Within vdW-DF3-opt1, tetragonal Pb4F4I3Br [I4mm] is found to have a calculated minimum vertical band gap of 1.836 eV. Within TASK, cubic TiAuIn [F-43m] (using the HfAuIn cell parameters) is found to have a calculated minimum vertical band gap of 1.114 eV. rhombohedral CaB2SiO6 [R-3] (ε_biax = +1% in the (11-20) plane) was studied in AK13, where its calculated minimum vertical band gap equals 7.261 eV. Within r2SCAN, trigonal NaRhS2 [P-3m1] (ε = +2% along [11-20], all other strain components zero) is found to have a calculated minimum vertical band gap of 1.351 eV. orthorhombic BeHg2Cd2S5 [Imm2] was studied in r2SCAN-L, where its calculated minimum vertical band gap equals 0.668 eV. Within LAK, orthorhombic Sn2CAs4 [Aea2] (remark: doubtful: the gap is so narrow that the bands may be crossed or inverted) is found to have a calculated minimum vertical band gap of 0.580 eV. trigonal ordered InAs0.5Sb0.5 [P3m1] was studied in Hartree-Fock, where its calculated minimum vertical band gap equals 4.838 eV. When InAs0.5Sb0.5 (alloy, zinc blende, F-43m) is measured, the band gap is 0.11 eV (film, 5 K, magneto-infrared transmission). hexagonal NaBrF2 [P6_3/mmc] was studied in LDA, where its calculated minimum vertical band gap equals 1.145 eV. Within optPBE-vdW, rhombohedral LuH2Cl [R-3m] (using the LuH2Br cell parameters) is found to have a calculated minimum vertical band gap of 2.118 eV. Within HSE06, rhombohedral Al5P3BiSb [R3m] is found to have a calculated minimum vertical band gap of 0.560 eV. Within HSE06, TiO2-II [Pbcn] (+5.4% shear strain between [001] and [100]) is found to have a calculated minimum vertical band gap of 4.225 eV. In the lab, unstrained TiO2 (anatase, I41/amd) shows a smallest direct gap of 3.98 eV (experiment quoted from earlier work). CaTiF6 [Fm-3m] was studied in HSE06, where its calculated minimum vertical band gap equals 7.133 eV. CsK2RbAu2P2 [Pm] (-2% biaxial strain in the (001) plane) was studied in DD-RSH-CAM, where its calculated minimum vertical band gap equals 1.896 eV. Within M11, rhombohedral NaLi2As [R3m] is found to have a calculated minimum vertical band gap of 4.653 eV. tetragonal In2BP3 [I-4m2] (ε_biax = -3.6% in the (001) plane) was studied in rev-vdW-DF2, where its calculated minimum vertical band gap equals 0.325 eV. trigonal HfZrSnSe6 [P312] was studied in TASK, where its calculated minimum vertical band gap equals 1.006 eV. rhombohedral ZnCN2 (zinc cyanamide) [R-3m] was studied in GW (G0W0 from r2SCAN), where its calculated minimum vertical band gap equals 5.004 eV. Within HSE06, orthorhombic BaSrMgAs2 [Cmc2_1] (P = 0.5 GPa) is found to have a calculated minimum vertical band gap of 1.723 eV. rhombohedral BeMg3S2Se2 [R3m] was studied in HSE06, where its calculated minimum vertical band gap equals 3.789 eV. tetragonal InAl2BN4 [P-42m] (P = 5 GPa) was studied in HLE17, where its calculated minimum vertical band gap equals 2.576 eV. Ba2ZrSnO6 [I4/m] was studied in HSE06, where its calculated minimum vertical band gap equals 5.989 eV. As measured, BaZr0.5Sn0.5O3 (alloy, Pm-3m) has a band gap of 4.2 eV (UV-vis diffuse reflectance at room temperature). tetragonal BeZnSn2As4 [I-42m] was studied in HSE06, where its calculated minimum vertical band gap equals 0.931 eV and its hole effective mass (harmonic mean over directions) equals 0.136 m₀. Within PBEsol, trigonal ordered Sc0.5In0.5N [P3m1] (uniaxial [1-100] strain of -1.5%) is found to have a calculated minimum vertical band gap of 1.392 eV. Within evGW@r2SCAN, tetragonal Ag2HgO4 [I4_1/a] is found to have a calculated minimum vertical band gap of 1.847 eV.